First-principles data

Pb substituting for Bi (7-fold site) in La3HfBi5 (space group P63/mcm) (5% Pb) was studied in PBEsol, where its density of states within about 0.4 eV of the Fermi energy equals 0.359 states/eV per atom.

Substitutional Ga on the Ni site in Co2PdNi (space group P-6m2) (25% Ga doping) was studied in AM05, where its density of states within about 0.4 eV of the Fermi energy equals 1.086 states/eV per atom, its spin polarization near EF equals -61.55 %, its net spin magnetization integrated over the cell equals 16.75 μ_B and its largest local spin magnetic moment μ_spin equals 1.802 μ_B.

Within PBEsol, the (100) surface of CaCuPtGe2 (space group I-4m2) (6.3 Å film) (remark: doubtful) is found to have a density of states within about 0.2 eV of the Fermi energy of 0.628 states/eV per atom.

Within r2SCAN, substitutional C on the P site in BaGaP2O8 (space group P-3) (site fraction 1/6) is found to have a density of states within about 0.4 eV of the Fermi energy of 0.650 states/eV per atom.

Within HSE06, the (0001) surface of IrAl3 (space group P63/mmc) (11.6 Å film) is found to have a density of states within about 0.2 eV of the Fermi energy of 0.421 states/eV per atom.

A neutral S vacancy (site 4 of 4) in KLaGeS4 (space group P2_1) (28-atom cell, μi = μi(pure element)) was studied in PBEsol, where its E_f equals 1.73 eV.

Within PET-MAD-S 1.6 (machine-learned potential), Zr4PtSi (space group P4/mcc) is found to have a formation enthalpy of -0.81 eV per atom.

the Au2Ag(100) surface (space group Pnma) (d_slab = 11.6 Å) was studied in HSE06, where its calculated band gap equals 0.00 eV.

Within r2SCAN, the AlB2-type ZrB2(10-11) surface (space group P6/mmm) (d_slab = 8.6 Å) is found to have a surface energy per unit area of 2.93 J/m².

Within r2SCAN, substitutional Pt on the Zn site (site 1 of 3) in 6H-ZnS (4.17% Pt doping) is found to have a unit cell dimension a of 3.817 Å, a cell length c of 18.65 Å, a doped-site bond distance d_avg, averaged over the 4 nearest neighbours of 2.372 Å and a relative change in volume per atom of 0.186 %.

Within HSE06, Mg5STe2Se2 (space group Cm) is found to have a volume per atom of 28.1 A^3/atom.

Within rev-vdW-DF2, substitutional Ba on the Cs site in ordered Cs0.5Rb1.5CuP (space group Pm) (site fraction 1/4) (remark: doubtful: it includes the strain energy of another functional's geometry) is found to have a substitutional energy of 0.04 eV.

Within r2SCAN, a neutral Rb-on-K antisite defect in RbK2Bi (space group Fm-3m) (32 atoms per supercell) is found to have an average outward displacement of the defect's nearest neighbors of 0.037 Å and a maximum atomic displacement in the host lattice of 0.039 Å.

Within r²SCAN+rVV10, a neutral Cu vacancy in AgCu2Cl4 (space group P-42m) (28 atoms per supercell) is found to have a density of states within about 0.4 eV of the Fermi energy of 0.699 states/eV per atom, a spin polarization near EF of -52.42 %, a net spin magnetization integrated over the cell of 4.959 μ_B and a largest local spin magnetic moment μ_spin of 0.450 μ_B.

Within HSEsol, the Mn3Co4Ga(100) surface (space group I4/mmm) (d_slab = 6.0 Å) is found to have a magnetization M of 2.26 Bohr magnetons per atom.

Within GFN1-xTB (tight binding), substitutional Co on the Si site (site 4 of 10) in ordered Sn0.125Ge0.25Si0.625 (space group P3m1) (site fraction 1/30) is found to have a density of states within about 0.4 eV of the Fermi energy of 0.214 states/eV per atom.

As measured, bulk Mg2Si (Fm-3m) has a smallest direct gap of 2.17 eV (roughly, at 77 K, by reflectivity). The (311) surface of Mg2Si (space group Fm-3m) (17.2 Å film) was studied in LDA (remark: doubtful: the gap is so narrow that the bands may be crossed or inverted), where its calculated minimum direct band gap equals 0.032 eV.

A neutral Sn vacancy (site 2 of 3) in ordered Sn0.1875Ge0.8125 (space group Cm) (32 atoms per supercell) was studied in r2SCAN, where its average outward displacement of the defect's nearest neighbors equals -0.537 Å and its maximum atomic displacement in the host lattice equals 1.390 Å.

ordered TaMo0.5W0.5S4 (space group Pmm2) was studied in r²SCAN+rVV10, where its volume per atom equals 18.8 A^3/atom.

Within sX-LDA, SnZnSeTe (space group P6_3mc) is found to have a calculated minimum direct band gap of 1.052 eV.

Within r2SCAN, CaInVF6 (space group P312) is found to have a largest local spin magnetic moment μ_spin of 1.852 μ_B.

Ag2SnS2Te (space group Cmc2_1) was studied in r2SCAN, where its calculated band gap equals 0.53 eV.

In the lab, GeS (Pnma) shows a band gap of 1.6 eV (nanostructure, 60 layers, absorption edge). Within LDA, a two-dimensional structure of GeS (space group P6_3mc) (thickness 1 layer) is found to have a calculated band gap of 2.35 eV.

Within PET-OMat-S (machine-learned potential), ordered Li2BaCd2Si0.5Ge1.5 (space group Cm) is found to have a S-wave velocity of the polycrystalline material of 2.163 km/s and an elastic Debye temperature θD of 250.5 K.